{"compound": "TaMo3As4", "space_group": "Cmc21, no. 36", "method": "DFT (r2SCAN)", "lattice constant a [Å]": 6.866, "length of lattice vector b [Å]": 12.79, "unit-cell parameter c [Å]": 6.087, "density ρ [g/cm^3]": 9.547, "average distance from each atom to its closest neighbor [Å]": 2.542, "minimum distance from As to its nearest neighbors [Å]": 2.534}
{"compound": "AlBP2", "space_group": "P-6m2", "system": "at 4.5 GPa", "method": "PBE+D3(BJ)", "lattice constant a [Å]": 3.238, "unit-cell parameter c [Å]": 24.34, "density ρ [g/cm^3]": 2.997, "average distance from each atom to its closest neighbor [Å]": 2.090, "minimum distance from P to its nearest neighbors [Å]": 1.870, "first-shell P bond distance (max.) [Å]": 2.404}
{"compound": "Pt6Li6Zn2SnGe", "space_group": "Fmm2, no. 42", "method": "DFT (LDA)", "lattice constant a [Å]": 8.563, "length of lattice vector b [Å]": 11.03, "unit-cell parameter c [Å]": 9.440, "density ρ [g/cm^3]": 11.43, "average distance from each atom to its closest neighbor [Å]": 2.571}
{"compound": "Cd7Sn", "space_group": "P4/mmm, no. 123", "method": "DFT (r2SCAN)", "lattice constant a [Å]": 4.471, "unit-cell parameter c [Å]": 8.995, "density ρ [g/cm^3]": 8.361, "average distance from each atom to its closest neighbor [Å]": 3.123, "minimum distance from Sn to its nearest neighbors [Å]": 3.162, "first-shell Sn bond distance (max.) [Å]": 3.233}
{"compound": "CdSnPbCl6", "space_group": "P312, no. 149", "method": "DFT-PBEsol", "lattice constant a [Å]": 6.970, "unit-cell parameter c [Å]": 5.970, "density ρ [g/cm^3]": 4.304, "average distance from each atom to its closest neighbor [Å]": 2.685}
{"compound": "Li2La2Ti3O10", "space_group": "I4/mmm, no. 139", "system": "under an applied pressure of 8 GPa", "experimental value": "Li2La2Ti3O10 (I4/mmm) at ambient pressure: a = 3.83, c = 26.56 Å (powder X-ray diffraction)", "method": "DFT-PBEsol", "lattice constant a [Å]": 3.816, "unit-cell parameter c [Å]": 24.82, "density ρ [g/cm^3]": 5.470, "average distance from each atom to its closest neighbor [Å]": 1.949, "minimum distance from Li to its nearest neighbors [Å]": 1.950, "first-shell Li bond distance (max.) [Å]": 1.950}
{"compound": "SiGe", "space_group": "C2/c, no. 15", "method": "DFT-PBE", "lattice constant a [Å]": 7.921, "length of lattice vector b [Å]": 7.919, "unit-cell parameter c [Å]": 6.854, "density ρ [g/cm^3]": 3.810, "average distance from each atom to its closest neighbor [Å]": 2.397, "angle between the a and c axes of the conventional cell [°]": 125.2}
{"compound": "Sn3Si5Ge8", "space_group": "Cm, no. 8", "system": "Cm-ordered, unlike-pair fraction 50%", "method": "DFT-PBE", "lattice constant a [Å]": 13.63, "length of lattice vector b [Å]": 4.117, "unit-cell parameter c [Å]": 14.30, "density ρ [g/cm^3]": 4.529, "average distance from each atom to its closest neighbor [Å]": 2.470, "angle between the a and c axes of the conventional cell [°]": 99.92}
{"compound": "Hf2ZrS3Se3", "space_group": "P3m1, no. 156", "method": "PBE+D3(BJ)", "lattice constant a [Å]": 3.665, "unit-cell parameter c [Å]": 17.72, "density ρ [g/cm^3]": 6.293, "average distance from each atom to its closest neighbor [Å]": 2.600}
{"compound": "PtNi5", "space_group": "P2/m, no. 10", "system": "+1.5% [010] uniaxial strain", "method": "DFT-PBE", "lattice constant a [Å]": 4.363, "length of lattice vector b [Å]": 2.644, "unit-cell parameter c [Å]": 6.193, "density ρ [g/cm^3]": 11.36, "average distance from each atom to its closest neighbor [Å]": 2.495, "minimum distance from Ni to its nearest neighbors [Å]": 2.467}
{"compound": "AuAgIn", "space_group": "R3m", "method": "DFT (r2SCAN)", "lattice constant a [Å]": 3.155, "unit-cell parameter c [Å]": 20.34, "density ρ [g/cm^3]": 11.92, "average distance from each atom to its closest neighbor [Å]": 2.876}
{"compound": "Zr2TiO6", "space_group": "P-3m1", "method": "DFT-PBE", "lattice constant a [Å]": 3.579, "unit-cell parameter c [Å]": 8.605, "density ρ [g/cm^3]": 5.676, "average distance from each atom to its closest neighbor [Å]": 2.129, "minimum distance from Zr to its nearest neighbors [Å]": 2.172, "first-shell Zr bond distance (max.) [Å]": 2.275}